[WC] hexagonal ordered LaNiSb₀.₅P₀.₅ (space group #187), neutral V_P defect, 24-atom cell, from the pure elements (remark: doubtful: it includes the strain energy of another functional's geometry): energy of formation = 4.3 eV
[r2SCAN] orthorhombic Cu1 Nb2 Si2 (space group #71), (100) face, 12.8 Å film: average distance from each atom to its closest neighbor = 2.441 Å, film thickness measured between the outermost atomic centers = 11.26 Å, shortest interatomic distance d_min = 2.296 Å
[r2SCAN+SOC] orthorhombic Ag1 Au7 In6 Sn2 (space group #25), neutral Au_In defect (site 4 of 4), 32-atom cell, from the pure elements (remark: doubtful: it includes the strain energy of another functional's geometry): energy of formation = 0.7 eV
[vdW-DF-C09] trigonal Ge3 Se1 Te2 (space group #156), S_Se defect, 1 in 4 (remark: doubtful: it includes the strain energy of another functional's geometry): ΔE_sub = -0.3 eV
[PET-OMAD-S+D3(BJ) (machine-learned potential)] rhombohedral N1 Sc3 Zn1 (space group #167): E_form = -1.1 eV per atom
[HSE12s] tetragonal P2 Ru4 Y1 (space group #136), (001) face, 7.5 Å film: WF = 4.2 eV
[r2SCAN+D3(BJ)] NbMo3Se6Te2 (space group P1), Br substituting for Te (next to 1 Mo and 2 Nb), 1 in 4 (remark: doubtful: the average over energy may be far from the value at the Fermi level itself, and can even change the other way): density of states N(E) averaged over approximately EF ± 0.4 eV = 0.194 states/eV per atom
[PBEsol+DMFT] tetragonal Al1 Ir1 Rh1 W1 (space group #139): largest persistent d-electron local moment in the paramagnet = 0.045 Bohr magnetons, largest instantaneous d-shell magnetic moment = 1.195 Bohr magnetons, quasiparticle mass renormalisation = 1.028
[r2SCAN] tetragonal Br4 F2 Rb2 V1 (space group #139), (101) face, 11.6 Å film: electron affinity χ = 5.3 eV
[r2SCAN] orthorhombic Ag1 Mg1 Sr1 (space group #62): atomic volume = 28 Å³/atom
[PBEsol] Ag2TeI4 (space group I4/m) (remark: without LO-TO splitting): maximum zone-center phonon frequency (no LO-TO splitting) = 144 cm^-1
[rev-vdW-DF2] Hf4VC5, (001) film, about 11 Å thick ({100} on the underlying cubic axes), with Si for the outermost C: WF = 4.5 eV
[r2SCAN] cubic Co4 In1 O8 (space group #216), Ni_Co defect, 1 in 8: density of states N(E) averaged over approximately EF ± 0.4 eV = 0.613 states/eV per atom, spin polarization ratio near the Fermi energy = -23.07 %, net spin magnetisation per cell = 0.959 Bohr magnetons, maximum site-projected spin moment = 0.242 Bohr magnetons
[r2SCAN+D3(BJ)] rhombohedral S3 Sb1 Si1 (space group #148): median optical excitation energy = 4.151 eV
[PBEsol] hexagonal Al3 La1 Pd2 (space group #191), neutral Pd_Al defect, 36-atom cell, from the pure elements: energy of formation = 0.0 eV
[MN15-L] trigonal Ca1 O8 Zn7 (space group #156), Hg_Zn defect (site 3 of 3), 14.3% Hg: computed largest spacing between adjacent energy levels near the Fermi level = 0.621 eV, computed HOMO-LUMO gap = 0.621 eV
[r2SCAN+rVV10+SOC] Nb4AuZnC2 (space group P-6m2), neutral C interstitial, 32-atom cell: density of states N(E) averaged over approximately EF ± 0.4 eV = 0.408 states/eV per atom
[r2SCAN] Hf3 Si2, (101)-oriented slab, about 8 Å thick: WF = 3.8 eV
[r2SCAN] SrGa2Te4 (space group Cccm): atomic volume = 34 Å³/atom; vs experiment: volume = 32.54 Å³/atom (diffraction)
[HSE06] trigonal Ge1 Ta1 W1 (space group #157), Zr_Ta defect, 1 in 9: ΔE_sub = -0.7 eV
[optPBE-vdW] tetragonal Ag1 Cl6 Cs2 Pb1 (space group #87), Te_Cl defect (site 1 of 2), 1 in 18: density of states N(E) averaged over approximately EF ± 0.4 eV = 0.307 states/eV per atom
[r2SCAN+SOC] monoclinic Ge5 Si2 Sn5 (space group #8), neutral V_Si defect (site 2 of 2), 36-atom cell, from the pure elements (remark: doubtful: it includes the strain energy of another functional's geometry): energy of formation = 1.1 eV
[MS-B86bl] orthorhombic Mg1 Zr3 (space group #59), (100) face, 10.3 Å film: WF = 3.9 eV
[rSCAN] PtBr3 (space group C2/c): computed bandgap energy = 0.9 eV
[BEEF-vdW] Zr5NiZn4 (space group P4/mmm), (101) surface, 9.6 Å film: density of states N(E) averaged over approximately EF ± 0.2 eV = 0.980 states/eV per atom
[r2SCAN+rVV10] tetragonal CuInTe₂ (copper indium telluride) (space group #122), Ta_In defect, 1 in 8: net spin magnetisation per cell = 2 Bohr magnetons, maximum site-projected spin moment = 1.266 Bohr magnetons
[HSE06] monoclinic Au6 In2 Sn1 (space group #12), neutral V_Au defect (next to 5 Au, 4 In and 1 Sn), 27-atom cell, from the pure elements (remark: doubtful: it includes the strain energy of another functional's geometry): energy of formation = 0.2 eV
[PBEsol] monoclinic Ag1 Ca1 Sr1 (space group #12): atomic volume = 34 Å³/atom
[PET-OMat-S (machine-learned potential)] chalcopyrite zinc silicon arsenide, Be_Si defect, 1 in 8: ΔE_sub = 0.6 eV
[PBEsol] InSn (space group Pmmn): density of states N(E) averaged over approximately EF ± 0.4 eV = 0.476 states/eV per atom
[HSE12s] monoclinic Co4 Ni8 Pt1 (space group #12), (100) face, 7.8 Å film (remark: doubtful: the cells may be in different spin or electronic states, so their differences needn't come from the stated change): total magnetic moment per atom = 1.3 μB per atom
[PBEsol] orthorhombic ZrGe (zirconium monogermanide) (space group #63), (010) face, 15.1 Å film: density of states N(E) averaged over approximately EF ± 0.2 eV = 0.553 states/eV per atom